Calculated properties

compound & symmetry & case & functional & remark & result & observed \\
\hline
Cu & Fm-3m & - & vdW-DF-cx & - & DOS within ~0.2 eV of E$_{F}$ 0.296 states/eV per atom; average band velocity magnitude at E$_{F}$ 11.03 10⁵ m/s; Voigt–Reuss–Hill shear modulus 56.19 GPa; Hill-averaged Young's modulus 150.6 GPa; elastic modulus C$_{11}$ 194.7 GPa; elastic modulus C$_{12}$ 137.3 GPa & shear modulus 47 GPa (298 K), Young's modulus 117 GPa (fcc), C11 168.4 GPa (single crystal, 300 K), C12 122 GPa (cubic, 298 K) \\
cubic ScN & Fm-3m & +2% uniaxial strain along [111] & PBEsol & - & DOS within ~0.2 eV of E$_{F}$ 0.030 states/eV per atom; strain energy 5.385 meV atom⁻¹; uniaxial stress (+ tensile, − compressive) 8.060 GPa & - \\
trigonal RuRhCo$_{2}$ & P3m1 & - & PBEsol & - & DOS within ~0.2 eV of E$_{F}$ 1.060 states/eV per atom; average band velocity magnitude at E$_{F}$ 3.628 10⁵ m/s; spin polarisation in the vicinity of the Fermi level -7.16 %; max. atomic spin moment m$_{s}$ 1.639 Bohr magnetons; unscreened plasma energy averaged over polarisation directions 6.254 eV; intraband plasma energy for polarisation parallel to the basal plane 6.521 eV & - \\
B1 HgTe & - & - & r2SCAN & - & DOS within ~0.2 eV of E$_{F}$ 0.573 states/eV per atom; average band velocity magnitude at E$_{F}$ 7.812 10⁵ m/s & - \\
NiCuAl4 & P4/mmm & - & LDA & - & DOS within ~0.2 eV of E$_{F}$ 0.328 states/eV per atom & - \\
Ti2CuAl & P4/mmm & -0.5% biaxial strain in the (001) plane & r2SCAN & - & DOS within ~0.2 eV of E$_{F}$ 0.935 states/eV per atom & - \\
Ni & - & - & LDA & - & DOS within ~0.2 eV of E$_{F}$ 1.651 states/eV per atom; average band velocity magnitude at E$_{F}$ 2.839 10⁵ m/s; spin polarisation in the vicinity of the Fermi level -78.43 %; Voigt–Reuss–Hill shear modulus 111.3 GPa; Hill-averaged Young's modulus 290.8 GPa; elastic modulus C$_{11}$ 342.9 GPa & shear modulus 78.5 GPa (fcc), Young's modulus 207 GPa, C11 250 GPa (rounded values) \\
FeNiB & Fmmm & -1.5% uniaxial strain along [001] & PBE & - & DOS within ~0.2 eV of E$_{F}$ 0.763 states/eV per atom; spin polarisation in the vicinity of the Fermi level -16.63 %; max. atomic spin moment m$_{s}$ 1.717 Bohr magnetons & - \\
α-Sn & Fd-3m & - & PBEsol & - & DOS within ~0.2 eV of E$_{F}$ 0.069 states/eV per atom; Voigt–Reuss–Hill shear modulus 21.73 GPa; Hill-averaged Young's modulus 55.58 GPa; elastic modulus C$_{11}$ 62.23 GPa; elastic modulus C$_{12}$ 31.67 GPa; elastic modulus C$_{44}$ 27.52 GPa & C11 69 GPa (inelastic neutron scattering), C12 29 GPa (diamond), C44 36.2 GPa (inelastic neutron scattering); Sn (I41/amd): Young's modulus 55 GPa (polycrystal, rolled); Sn (body-centred tetragonal, I41/amd): shear modulus 19 GPa \\
rhombohedral ordered Ta$_{0.5}$Nb$_{0.5}$C & R-3m & -2.25% uniaxial strain along [1-100] & PBE & - & DOS within ~0.2 eV of E$_{F}$ 0.340 states/eV per atom; average band velocity magnitude at E$_{F}$ 7.366 10⁵ m/s; strain energy 8.814 meV atom⁻¹; uniaxial stress (+ tensile, − compressive) -11.18 GPa & - \\
WP & P63/mmc & - & PBEsol & - & DOS within ~0.2 eV of E$_{F}$ 0.369 states/eV per atom; average band velocity magnitude at E$_{F}$ 7.012 10⁵ m/s; Voigt–Reuss–Hill shear modulus 161.1 GPa; Hill-averaged Young's modulus 400.2 GPa; ΔE relative to the WC-type structure 66.39 meV atom⁻¹; Poisson's ratio (Hill) 0.242 & - \\
hexagonal TaPbS$_{2}$ & P6$_{3}$/mmc & -0.8% biaxial strain in the (0001) plane & PBE & doubtful & DOS within ~0.2 eV of E$_{F}$ 0.366 states/eV per atom; strain energy 1.523 meV atom⁻¹ & - \\
tetragonal KCo$_{2}$As$_{2}$ & I4/mmm & - & MS2 & - & DOS within ~0.2 eV of E$_{F}$ 0.342 states/eV per atom & - \\
trigonal GeSe$_{2}$ & P-3m1 & - & optB88-vdW & - & DOS within ~0.2 eV of E$_{F}$ 0.324 states/eV per atom; average band velocity magnitude at E$_{F}$ 2.998 10⁵ m/s; Voigt–Reuss–Hill shear modulus 14.48 GPa; Hill-averaged Young's modulus 37.65 GPa; elastic modulus C$_{11}$ 90.82 GPa; elastic modulus C$_{12}$ 31.41 GPa & GeSe2 (amorphous): shear modulus 11 GPa, Young's modulus 27.5 GPa \\
cubic Li$_{2}$AuSn & F-43m & -1.2% biaxial strain in the (111) plane & revTPSS & - & DOS within ~0.2 eV of E$_{F}$ 0.247 states/eV per atom; average band velocity magnitude at E$_{F}$ 10.70 10⁵ m/s & - \\
tetragonal Y$_{2}$AgO$_{4}$ & I4/mmm & - & PBEsol & doubtful & DOS within ~0.2 eV of E$_{F}$ 0.074 states/eV per atom & - \\
rhombohedral TiNbRu$_{4}$Al$_{2}$ & R-3m & +0.5% biaxial strain in the (0001) plane & LDA & - & DOS within ~0.2 eV of E$_{F}$ 0.553 states/eV per atom & - \\
orthorhombic Fe$_{2}$CoNiB$_{2}$ & Fmm2 & +0.75% biaxial strain in the (001) plane & revPBE & - & DOS within ~0.2 eV of E$_{F}$ 0.911 states/eV per atom; spin polarisation in the vicinity of the Fermi level -35.39 %; max. atomic spin moment m$_{s}$ 1.838 Bohr magnetons & - \\
orthorhombic KInOSe & Pmm2 & +2.4% uniaxial strain along [100] & LDA & - & DOS within ~0.2 eV of E$_{F}$ 0.163 states/eV per atom; average band velocity magnitude at E$_{F}$ 3.173 10⁵ m/s; strain energy 3.434 meV atom⁻¹; uniaxial stress (+ tensile, − compressive) 1.855 GPa & - \\
Hf3Nb3C4 & P3m1 & - & PBEsol & - & DOS within ~0.2 eV of E$_{F}$ 0.600 states/eV per atom & - \\
orthorhombic PbPd$_{3}$Se$_{4}$ & Pmmm & on the lattice of PbPd3S4 & LDA & - & DOS within ~0.2 eV of E$_{F}$ 0.306 states/eV per atom & - \\
hexagonal SnSb & P6/mmm & at 3 GPa & PBEsol+D3(BJ)+SOC & - & DOS within ~0.2 eV of E$_{F}$ 0.504 states/eV per atom; average band velocity magnitude at E$_{F}$ 13.35 10⁵ m/s & - \\
rhombohedral AgAlTe$_{2}$ & R-3m & - & r2SCAN & - & DOS within ~0.2 eV of E$_{F}$ 0.268 states/eV per atom; average band velocity magnitude at E$_{F}$ 4.858 10⁵ m/s & - \\
tetragonal PtSi & P4/nmm & - & optB88-vdW & - & DOS within ~0.2 eV of E$_{F}$ 0.182 states/eV per atom; average band velocity magnitude at E$_{F}$ 7.271 10⁵ m/s; Voigt–Reuss–Hill shear modulus 67.86 GPa; Hill-averaged Young's modulus 178.4 GPa; Poisson's ratio (Hill) 0.315; speed of sound (longitudinal, polycrystalline) 4.540 km/s & - \\